Calculations on ordered Hf0.5Ti0.5O2 in #59 with r2SCAN yield a formation energy from the elements of -3.44 eV per atom. In experiments on HfTiO4 (orthorhombic alpha-PbO2 type, disordered, Pbcn), the formation enthalpy is -2034 kJ/mol (powder, 298 K, oxide-melt solution calorimetry with tabulated oxide enthalpies).

Calculations on Co2 Ge3 Tb3 in #63 with PBE yield a formation energy from the elements of -0.71 eV per atom.

Calculations on Hf1 O4 V1 in #115 with vdW-DF (remark: doubtful: it includes the strain energy of another functional's geometry) yield a formation energy from the elements of -2.99 eV per atom.

With LDA, we obtain for Ag3 Ni3 Sn2 in #115 a formation energy from the elements of 0.00 eV per atom.

Calculations on As2 I2 Nb1 P1 in #44 with PET-OMAD-S (machine-learned potential) yield a formation energy from the elements of -0.11 eV per atom.

Calculations on Cs1 F5 K2 Ni1 in #127 with PBE+U yield a formation energy from the elements of -2.63 eV per atom.

Calculations on ordered Sn0.25Si0.25Ge0.5 in #115 with PET-OMat-S (machine-learned potential) yield a formation energy from the elements of 0.08 eV per atom.

With PBEsol, we obtain for K3 Nb1 Se9 Ta2 in #123 a formation energy from the elements of -0.76 eV per atom.